Calculated properties

KLaNiO₃ (space group C2/m, No. 12) was studied in r²SCAN, where its largest atomic spin magnetic moment equals 0.020 μ_B.

In experiments on BaF2 (Fm-3m), the longitudinal speed of sound is 4.342 km/s (fluorite, 298 K, Hill average, pulse superposition), the transverse speed of sound is 2.28 km/s (fluorite, polycrystal) and the Debye temperature is 282 K (cubic). Within MACE-MPA-0 (machine-learned potential), cubic BaF₂ (space group Fm3̄m, No. 225) is found to have a polycrystalline longitudinal sound velocity of 4.297 km/s, a transverse wave speed cT in a polycrystalline solid of 2.201 km/s and a Debye temperature ΘD from the average sound velocity of 266.7 K.

Within GGA-PBEsol, NaInCl₄ (space group R3̄m, No. 166) (pressurized to 4.5 GPa) (remark: doubtful) is found to have a mh* (harmonic average over directions) of 1.861 m_e.

Co₆ZrSiGe₅ (space group P6̄m2, No. 187) (+0.5% [11̄00] uniaxial strain) was studied in PET-OMat-S (machine-learned potential), where its E_strain equals 0.226 meV/atom and its uniaxial stress (+ tensile, − compressive) equals 1.167 GPa.

In experiments on GeF2 (P212121), the formation enthalpy is -157.35 kcal/mol, or -2.2745 eV/atom (298 K). GeF₂ (space group Pnma, No. 62) was studied in DFT-LDA (remark: doubtful: it includes the strain energy of another functional's geometry), where its formation energy per atom equals -2.2 eV/atom.

ordered SnGe₀.₅Si₁.₅N₄ (space group Pm, No. 6) was studied in GGA-PBEsol (remark: doubtful), where its mh* (harmonic average over directions) equals 1.781 m_e.

HfSnO₄ (space group P4̄m2, No. 115) was studied in r²SCAN, where its theoretical minimum direct band gap equals 2.711 eV.

As measured, Si0.5Ge0.5 (diamond-type random alloy, Fd-3m) has a highest zone-centre phonon of 490 cm⁻¹ (film, 300 K, Raman scattering). ordered Si₀.₅Ge₀.₅ (space group Pmma, No. 51) (-2% (010) biaxial strain) was studied in GGA-PBEsol (remark: without LO-TO splitting), where its highest-frequency Γ mode without LO–TO splitting equals 503 cm-1.

PdNi5GeSi5 (space group Pmm2) was studied in LAK, where its density of states within about 0.4 eV of the Fermi energy equals 0.261 states/eV per atom.

Within GGA-PBEsol, PbS2O5 (space group P21/c) (+3% biaxial strain in the (001) plane) is found to have a theoretical minimum direct band gap of 3.661 eV.

Within GGA-PBE, HgBe₃S₃Se (space group P3m1, No. 156) is found to have a volume per atom of 18 A^3/atom.

Within HSE06@PBE, ordered Mg₀.₅Cd₀.₅GeP₂ (space group I4̄, No. 82) is found to have a theoretical VBM–CBM gap of 2.1 eV.

Measurements on Al (Fm-3m) find a volume of 16.60 Å³/atom (diffraction). bcc Al was studied in SCAN, where its volume per atom equals 17 A^3/atom.

ScGaAl₂O₆ (space group R3, No. 146) ((0001) in-plane biaxial strain of +4.5%, no out-of-plane cell relaxation) was studied in CHGNet 0.3.0 (machine-learned potential), where its lowest zone-center optical phonon frequency (negative if imaginary) equals 104.0 cm-1.

Within PET-OMAD-S (machine-learned potential), MgCd₂ (space group Fd3̄m, No. 227) (remark: without LO-TO splitting) is found to have a highest-frequency Γ mode without LO–TO splitting of 227 cm-1.

TaMnB4 (space group R3m) (+2% biaxial strain in the (0001) plane, other dimensions held) was studied in GGA-PBE, where its density of states within about 0.2 eV of the Fermi energy equals 0.396 states/eV per atom, its spin polarization ratio near the Fermi energy equals 20.41 % and its largest atomic spin magnetic moment equals 1.627 μ_B.

Within GGA-PBE, tetragonal BaNi2As2 (space group I4/mmm) (+3% uniaxial strain along [001], other dimensions held) is found to have a density of states within about 0.2 eV of the Fermi energy of 0.786 states/eV per atom.

Within DFT-LDA, NaLaHf₂O₆ (space group I4̄2m, No. 121) (remark: doubtful: it includes the strain energy of another functional's geometry) is found to have a formation energy per atom of -3.6 eV/atom.

Within DFT-LDA, WP (space group P6̄m2, No. 187) is found to have a density of states within about 0.2 eV of the Fermi energy of 0.379 states/eV per atom and a Fermi-surface average of vF of 6.850 10⁵ m/s.

Within MACE-MPA-0 (machine-learned potential), Fe₅Co₃Pt₂ (space group P4/mmm, No. 123) is found to have a lowest zone-center optical phonon frequency (negative if imaginary) of 60.25 cm-1.

In experiments on unstrained SiO2 (Fd-3m), the volume is 15.04 Å³/atom (diffraction). SiO₂ (space group Fd3̄m, No. 227) (+2.4% [111] uniaxial strain) was studied in GGA-PBEsol, where its volume per atom equals 17 A^3/atom.

Within rev-vdW-DF2, TaMoSe₄ (space group P6̄m2, No. 187) (-1.2% (0001) biaxial strain) is found to have an εzz (z normal to the (0001) plane) of 0.498 %.

ZnCuSn₂O₆ (space group Cm, No. 8) was studied in MACE-MPA-0+D3(BJ) (machine-learned potential) (remark: doubtful: it relaxed to a cell whose proportions differ from the given one's by over 8%), where its volume per atom equals 12 A^3/atom.

NiCu₂Al (space group R3̄m, No. 166) (+2.25% [0001] uniaxial strain) was studied in MACE-MPA-0 (machine-learned potential), where its volume per atom equals 13 A^3/atom.